First-principles data

Q: What does DSH give for Br$_{2}$CSe$_{4}$ (Pna2$_{1}$) (uniaxially strained by -1.5% along [010])?
A: The calculated energy gap is 2.9 eV.

Task: estimate the PET-OMat-S (machine-learned potential) result for Ti7Mn2 (C2/m).
Answer: cell volume per atom 15 A^3/atom

Q: What does r2SCAN give for Hf$_{2}$MnS$_{4}$ (hafnium manganese sulfide) (C2/m)?
A: The magnetic moment is 0.6 Bohr magnetons per atom.

Task: estimate the PBEsol result for rock-salt BrK (Fm$\bar{3}$m).
Answer: mean electronic dielectric constant ε$_{∞}$ 2.615, orientationally averaged refractive index in the long-wavelength limit 1.617 and birefringence n$_{∥}$ − n$_{⊥}$ relative to the optic axis 0.000
In the lab, it shows an electronic permittivity of 2.44 and a refractive index of 1.559 (powder, at 589 nm, grain immersion).

Q: What does MS0 give for NbVBr$_{6}$ (niobium vanadium bromide) (P$\bar{3}$1m) (at the lattice parameters of NbVI$_{6}$)?
A: The maximum spin magnetic moment on a single atom is 2.529 μ_B.

Task: estimate the r2SCAN+D3(BJ) result for C$_{4}$H$_{12}$CuN$_{2}$O$_{4}$ (P2$_{1}$/c) (pressure: 2 GPa).
Answer: cell volume per atom 8 A^3/atom
When C4H12CuN2O4 (P21/c) at ambient pressure is measured, the volume is 8.71 Å³/atom (295 K, diffraction).

Q: What does r2SCAN give for the Li-Lu-Ni-Pb compound LiLuNiPb (F$\bar{4}$3m)?
A: The directionally averaged hole effective mass (harmonic mean) is 0.218 m_e.

Q: What does MACE-MPA-0 (machine-learned potential) give for MgCr5Te8 (F-43m)?
A: The compression modulus is 51 GPa.

Q: What does PBEsol give for the Hf-Fe-Ir compound Hf$_{2}$FeIr (P4/mmm) (remark: without LO-TO splitting)?
A: The highest Γ-point phonon frequency is 177 cm^-1.

Q: What does rev-vdW-DF2 give for Ge3N (Cmmm)?
A: The E$_{f}$ is 0.5 eV/atom.

Q: What does PET-OMAD-S (machine-learned potential) give for C15 Cr$_{2}$Nb (pressure: 1.5 GPa)?
A: The cell volume per atom is 13 A^3/atom.
In experiments on Cr2Nb (Fd-3m) at ambient pressure, the volume is 14.13 Å³/atom (diffraction).

Task: estimate the MACE-MPA-0 (machine-learned potential) result for InAl3AsSb3 (Amm2).
Answer: E$_{f}$ -0.2 eV/atom

Task: estimate the PBEsol result for BaAg2 (P6/mmm) (remark: without LO-TO splitting).
Answer: highest Γ-point phonon frequency 134 cm^-1

Q: What does PBEsol give for L12 AlNi$_{3}$?
A: The density of states within about 0.4 eV of the Fermi energy is 0.955 states/eV per atom, the spin polarisation of the electronic states near the Fermi level is -25.95 % and the maximum spin magnetic moment on a single atom is 0.258 μ_B.
Experimentally, it has an ordered moment of 0.075 μB (cubic Cu3Au type (L1_2), for Ni, magnetisation).

Q: What does MGGAC give for WTi$_{2}$IrO$_{8}$ (tungsten titanium iridium oxide) (Cmm2) (uniaxially strained by -1.5% along [001])?
A: The calculated energy gap is 0.0 eV.

Q: What does HSEsol give for the Au-Cu compound AuCu (Pm$\bar{3}$m)?
A: The density of states within about 0.2 eV of the Fermi energy is 0.229 states/eV per atom and the Fermi-surface average of v$_{F}$ is 15.60 10⁵ m/s.

Task: estimate the BEEF-vdW result for Ta$_{3}$C$_{4}$ (tantalum carbide) (Immm) (remark: doubtful: the cell's symmetry or starting geometry may have kept it from a lower structure).
Answer: density of states within about 0.2 eV of the Fermi energy 0.391 states/eV per atom

Task: estimate the PBEsol result for CdCu$_{2}$S$_{3}$SeSi (Cm) (remark: without LO-TO splitting).
Answer: highest Γ-point phonon frequency 489 cm^-1

Q: What does EAM (force field) give for W5MoNi2 (P-4m2)?
A: The cell volume per atom is 15 A^3/atom.

Q: What does MGGAC give for HfAl$_{2}$F$_{8}$ (hafnium aluminum fluoride) (C2/m) (remark: doubtful)?
A: The conduction-band effective mass is 9.12 m_e.

Task: estimate the HSE06 result for MoSn$_{2}$O$_{6}$ (molybdenum tin oxide) (P4$_{2}$/mnm).
Answer: maximum spin magnetic moment on a single atom 1.711 μ_B

Task: estimate the HISS result for C$_{18}$H$_{12}$N$_{6}$NiS$_{4}$ (P$\bar{1}$) (pressure: 4 GPa).
Answer: calculated energy gap 2.2 eV

Task: estimate the SevenNet-l3i5 (machine-learned potential) result for Ti$_{3}$Nb$_{3}$Ge$_{4}$ (titanium niobium germanide) (Amm2) (biaxial ε$_{∥}$ = -1%, (001) plane).
Answer: strain energy 2.383 meV per atom and mean in-plane stress σ$_{∥}$ (positive = tensile) -2.322 GPa

Task: estimate the r2SCAN result for the Ca-Ag-Al-Sn compound Ca$_{2}$Ag$_{2}$AlSn$_{3}$ (Cm) (pressure: 0.5 GPa).
Answer: cell volume per atom 24 A^3/atom

Q: What does HISS give for the V-Pt-Al compound VPt$_{2}$Al$_{4}$ (R$\bar{3}$m) (uniaxially strained by +3% along [1$\bar{1}$00]) (remark: not the ground state)?
A: The density of states within about 0.4 eV of the Fermi energy is 0.273 states/eV per atom.

Q: What does HSE06 give for La$_{2}$Ir$_{3}$GaSi$_{4}$ (lanthanum iridium gallium silicide) (P$\bar{4}$m2) (pressure: 1.5 GPa)?
A: The calculated energy gap is 0.0 eV.

Q: What does r2SCAN give for CaAs (calcium arsenide) (P6$_{3}$/mmc) (wurtzite-type initial configuration)?
A: The cell volume per atom is 33 A^3/atom.
In the lab, CaAs (P-62m) shows a volume of 26.39 Å³/atom (diffraction).

Q: What does PET-OMat-S (machine-learned potential) give for Au$_{6}$In$_{2}$SnSb (gold indium tin antimonide) (Pmm2)?
A: The softest optical mode frequency at q = 0 (negative if unstable) is -42.85 cm^-1.

Task: estimate the PET-OMat-S (machine-learned potential) result for Ba3SrRh2O9 (P-3m1) (remark: without LO-TO splitting).
Answer: highest Γ-point phonon frequency 703 cm^-1

Task: estimate the r2SCAN result for Mn$_{7}$Ge (manganese germanide) (Fm$\bar{3}$m).
Answer: C44 70.27 GPa, maximum spin magnetic moment on a single atom 3.780 μ_B and polycrystalline Poisson's ratio ν (Hill average) 0.168

Q: What does MACE-MPA-0+D3(BJ) (machine-learned potential) give for ordered Sc$_{0.2}$Al$_{0.4}$Ga$_{0.4}$N (I$\bar{4}$m2) (biaxial ε$_{∥}$ = +0.5%, (001) plane)?
A: The cell volume per atom is 12 A^3/atom.

Q: What does r2SCAN give for Ti$_{3}$PtSi$_{4}$ (titanium platinum silicide) (Pm) (uniaxially strained by -0.75% along [001])?
A: The calculated energy gap is 0.0 eV.